First-principles data

r2SCAN meta-GGA predicts that Ni2ZnB (space group C2/m) has a bulk modulus B_0 of 193 GPa.
GGA-PBEsol gives intermetallic SrAu2Ga (space group Pnma, no. 62) (compare: mixture) a volume calculated with the PBEsol functional of 21.38 Å³ per atom and a PBEsol formation energy of -0.625 eV atom⁻¹.
the study of doping limits (r2SCAN, against HSE06's band edges) predicts that Ag2InGaTe4 (space group I-4) has a depth of the n-type pinning level below the bottom of the conduction band of 0.135 eV and a p-type Fermi-level pinning energy above the valence-band maximum of -0.15 eV.
a hybrid's calculation of manganese's light (HSE06 ΔSCF on r2SCAN+U's structure, scaled to measurement) gives Ba3MgTa2O9 (barium magnesium tantalate) (space group P63/mmc, no. 194) a luminescence energy of divalent manganese of 1.7 eV.
r2SCAN meta-GGA predicts that the intermetallic MnPd3Cu4 (321) surface (space group Im-3m, no. 229) has a specific surface energy of 1.7 J/m^2.
HSE06 (on a learned potential's structures, which DFT didn't relax again where its forces were small, with any size correction from that potential's own relaxations, and in HSE06's lattice) predicts that HoFeO3 (holmium orthoferrite) (space group Pnma, no. 62) has a HSE06 migration barrier of interstitial Cu along the lowest-energy path of 0.628 eV.
HSE06 hybrid DFT gives AgAuGa2Te2Se2 (space group C2, no. 5) a calculated direct gap E_g^dir of 0.84 eV and a calculated band gap including spin-orbit coupling of 0.68 eV.
r2SCAN meta-GGA gives Sc4Ni3Ru (space group Im-3m) (remark: the magnetic order is undecided) a net magnetization of 0.0 μB/atom.
r2SCAN meta-GGA predicts that Sr2Zn3O5 (strontium zinc oxide) (space group Immm, no. 71) has a bulk modulus B_0 of 124 GPa.
r2SCAN meta-GGA predicts that a dilute Sn solute in Hf2BN (space group Cmcm) has an E_sol(Sn_N) of 5.36 eV, an E_sol(Sn_N) at the solubility limit of 6.36 eV and a volume change per Sn atom substituting for N of 25.4 Å3.
r2SCAN+rVV10 gives RbCd(NO3)Cl2 (space group P63/mmc, no. 194) an atomic volume of 21 Å³ per atom.
r2SCAN+rVV10 gives Hg8Cd7MoTe8Se8 (space group P1, no. 1) an atomic volume of 31 Å³ per atom.
r2SCAN meta-GGA predicts that Ca7Ru16VO48 (calcium ruthenium vanadium oxide) (space group P-31m, no. 162) has an enthalpy of formation of -1.6 eV atom⁻¹.
r2SCAN+rVV10 predicts that Ba8Y3BiSb4O24 (space group Pm-3m, no. 221) has an atomic volume of 15 Å³ per atom.
r2SCAN meta-GGA predicts that the (101) face of ErNiGe (erbium nickel germanide) (space group Pnma, no. 62) (spin-restricted) has a specific surface energy of 1.3 J/m^2.
r2SCAN meta-GGA predicts that intermetallic Fe11Os5 (space group P4/mmm, no. 123) has a bulk modulus B_0 of 240 GPa.
r2SCAN meta-GGA predicts that the (100) surface of Ca8Mg8SiO4(AsO4)7F8 (space group C2) has a specific surface energy of 1.0 J/m^2.
r2SCAN meta-GGA gives Ca3Os4Si4 (calcium osmium silicide) (space group I-43m, no. 217) a crystal density of 8.01 g/cm³, an E_compound − E_competing phases of 17 meV/atom, an atomization energy per atom of 5.76 eV atom⁻¹ and a density of states at the Fermi level of 0.57 per eV per atom.
r2SCAN meta-GGA predicts that Mg15Hf48InN16 (magnesium hafnium indium nitride) (space group Fmm2, no. 42) has an enthalpy of formation of -0.8 eV atom⁻¹.
r2SCAN meta-GGA predicts that the intermetallic Pr3Cu4Sn4 (121) surface (space group Immm, no. 71) has a specific surface energy of 1.0 J/m^2.
r2SCAN+rVV10 predicts that HoBiS3 (holmium bismuth sulfide) (space group R3c, no. 161) has an enthalpy of formation of -1.4 eV atom⁻¹.
r2SCAN+rVV10 predicts that BTe (space group P63/mmc, no. 194) has a crystal density of 5.53 g/cm³, an E_compound − E_competing phases of 162 meV/atom and an atomization energy per atom of 4.24 eV atom⁻¹.
r2SCAN+rVV10 gives the CdAlSbS (11-20) surface (space group R3m, no. 160) a valence band maximum below the vacuum level of 5.3 eV.
r2SCAN+rVV10 gives AgP15 (silver phosphide) (space group P-1, no. 2) a crystal density of 2.93 g/cm³, an E_compound − E_competing phases of 6 meV/atom and an atomization energy per atom of 3.53 eV atom⁻¹.